hexagonal TiIrGa (P-62m, hexagonal)
functional: DFT-r2SCAN
E_form: -0.86 eV/atom

cubic cesium chromium triiodide (Pm-3m, cubic)
functional: r2SCAN+rVV10
E_form: -1.08 eV/atom

orthorhombic lanthanum sulfide bromide (Pnma, orthorhombic)
functional: DFT-r2SCAN
E_form: -2.43 eV/atom

monoclinic K2NbO3(OH) (Pc, monoclinic)
functional: DFT-r2SCAN
E_form: -2.28 eV/atom

tetragonal CaCuSbH (P4/nmm, tetragonal)
functional: r2SCAN+rVV10
E_form: -0.53 eV/atom

CuTl2AlP2 (Ibam)
functional: r2SCAN+rVV10
E_form: -0.19 eV/atom

SnF3 (Fm-3m)
functional: r2SCAN+rVV10
E_form: -2.58 eV/atom

tetragonal YCdPb (I4/mmm, tetragonal)
functional: DFT-PBEsol
E_form: -0.45 eV/atom

monoclinic LiGaTeS (Cc, monoclinic)
functional: DFT-r2SCAN
E_form: -0.94 eV/atom

BaYSi4 (P6/mmm)
functional: DFT-PBE
E_form: -0.44 eV/atom

cubic Li2PtIn (F-43m, cubic)
functional: DFT-r2SCAN
E_form: -0.63 eV/atom

NaIr2As2 (I4/mmm)
functional: DFT-r2SCAN
E_form: -0.43 eV/atom

CsAgTe (P213)
functional: r2SCAN+rVV10
E_form: -0.74 eV/atom

cubic LiLu2Ir (Fm-3m, cubic)
functional: DFT-PBEsol
E_form: -0.62 eV/atom

trigonal K2Bi7 (P-3m1, trigonal)
functional: DFT-r2SCAN
E_form: -0.17 eV/atom

hexagonal Li2MgPt4Zn (P-6m2, hexagonal)
functional: DFT-r2SCAN
E_form: -0.54 eV/atom

orthorhombic NaCaP (Pnma, orthorhombic)
functional: DFT-PBEsol
E_form: -0.80 eV/atom

orthorhombic ScIrGe (Ima2, orthorhombic)
functional: DFT-r2SCAN
E_form: -1.03 eV/atom

NaInGeTe4 (I-4)
functional: DFT-PBEsol
E_form: -0.29 eV/atom

cubic TiTaRu2 (Fm-3m, cubic)
functional: DFT-r2SCAN
E_form: -0.61 eV/atom

GeS2 (Pnma)
functional: DFT-r2SCAN
E_form: -0.36 eV/atom
lab value: GeS2 (P21/c): formation enthalpy = -125 kJ/mol (at 298 K, by fluorine bomb calorimetry)

monoclinic sodium bismuth titanate (Pc, monoclinic)
functional: DFT-r2SCAN
E_form: -2.65 eV/atom

orthorhombic Ta3VRu2 (Cmmm, orthorhombic)
functional: DFT-PBE
E_form: -0.34 eV/atom

BiTeIO6 (P21)
functional: r2SCAN+rVV10
E_form: -0.90 eV/atom

BaNiSn2 (Cmcm)
functional: DFT-r2SCAN
E_form: -0.52 eV/atom

tetragonal ScNi4H5 (I4/m, tetragonal)
functional: DFT-r2SCAN
E_form: -0.20 eV/atom

monoclinic niobium oxide dichloride (C2, monoclinic)
functional: vdW-DF-cx
E_form: -1.96 eV/atom
lab value: formation enthalpy = -774 kJ/mol (298 K)

Pr2ScIrO6 (P21/c)
functional: DFT-r2SCAN
E_form: -2.98 eV/atom

cubic Sr3Co4Ge4 (I-43m, cubic)
functional: DFT-r2SCAN
E_form: -0.34 eV/atom

trigonal KNaLi2(SO4)2 (P-3m1, trigonal)
functional: r2SCAN+rVV10
E_form: -1.96 eV/atom

trigonal Ba2GeBr6 (P31m, trigonal)
functional: r2SCAN+rVV10
E_form: -1.87 eV/atom

trigonal LiYMo3O8 (P3m1, trigonal)
functional: DFT (LDA)
E_form: -2.67 eV/atom